MgCdScN (No. 13), superlattice, 2/2 stacking | DFT-PBEsol | theoretical band gap 0.00 eV
Nb2Pd (No. 140) | PBEsol+DMFT | theoretical band gap 0.00 eV
CsKCAs2 (No. 12), superlattice, 2/2 stacking | hybrid DFT (HSE06) | theoretical band gap 1.84 eV
Ba2SrMgSe2S2 (P2/m), 2 + 2 superlattice | hybrid DFT (HSE06) | theoretical band gap 2.73 eV
gold (No. 229) | DFT-PBEsol | theoretical band gap 0.00 eV; vs observed: Au (Fm-3m): band gap 0 eV (a metal, no gap)
2H-copper aluminum oxide (No. 194) | hybrid DFT (HSE06) | theoretical band gap 3.48 eV
D03-ordered triiron aluminide | TASK | theoretical band gap 0.00 eV; vs observed: band gap 0 eV (metallic, no gap)
Zr4RhAg (No. 65) | mBEEF | theoretical band gap 0.00 eV
CoNiFeCu (No. 31), superlattice, 2/2 stacking | DFT (r2SCAN) | theoretical band gap 0.00 eV
Ni2AsSe2, sheet, two layers, parallel, Se over Se | HSE06+D3(BJ) | theoretical band gap 0.00 eV
Cs2BaSrSb2 (Pmma), 2 + 2 superlattice | hybrid DFT (HSE06) | theoretical band gap 1.65 eV
titanium tin carbide MAX phase (No. 194) | OFR2 | theoretical band gap 0.00 eV
HfZrNi2Cu2Al2 (P-3m1), 2 + 2 superlattice | r2SCAN+rVV10 | theoretical band gap 0.00 eV
CrWB8 (No. 10), superlattice, 1/1 stacking | r2SCAN+rVV10 | theoretical band gap 0.00 eV
ordered Zr0.5Ti0.5GeO4 (No. 13), superlattice, 2/2 stacking | DFT-PBEsol | theoretical band gap 2.98 eV
IrPtSi2 (No. 26), superlattice, 1/1 stacking | LAK | theoretical band gap 0.00 eV
Pt2SnGeO2 (Pc), 1 + 1 superlattice | hybrid DFT (HSE06) | theoretical band gap 1.37 eV
VCrSnC (No. 164) | DFT-PBEsol | theoretical band gap 0.00 eV
silver dicyanamide (No. 63) | r2SCAN+D3(BJ) (remark: doubtful: two programs disagree under rev-vdW-DF2) | theoretical band gap 3.07 eV
ordered Si0.5Ge0.5O2 (No. 4), superlattice, 2/2 stacking | hybrid DFT (HSE06) | theoretical band gap 6.28 eV
ReB (I41/amd) | hybrid DFT (HSE06) | theoretical band gap 0.00 eV
Zr6Al2BC (Fm-3m), 1 + 1 superlattice | hybrid DFT (HSE06) | theoretical band gap 0.00 eV
HfIr (P4/mmm) | hybrid DFT (HSE06) | theoretical band gap 0.00 eV
ordered RuSi0.5Ge0.5 (No. 225), superlattice, 1/1 stacking | hybrid DFT (HSE06) | theoretical band gap 0.00 eV; vs observed: RuSi0.5Ge0.5 (alloy, P213): band gap 0.2 eV (electrical transport)
In2SeS (Pmn21), 2 + 2 superlattice | r2SCANh | theoretical band gap 1.99 eV
Ba2ZnHgO4 (P21/m), 2 + 2 superlattice | mBEEF | theoretical band gap 2.97 eV
Hf4Mo (No. 12) | hybrid DFT (HSE06) | theoretical band gap 0.00 eV
InBiTeSe (R3m), 1 + 1 superlattice | HSEsol | theoretical band gap 0.20 eV
Mg4PdPtCu6 (No. 166), superlattice, 1/1 stacking | vdW-DF2 | theoretical band gap 0.00 eV
BaPdRuSiGe (No. 21), superlattice, 2/2 stacking | DFT (LDA) | theoretical band gap 0.00 eV
ZrSn (No. 63) | HSE12s | theoretical band gap 0.00 eV
WIr2Ga (P4/mmm) | BLYP | theoretical band gap 0.00 eV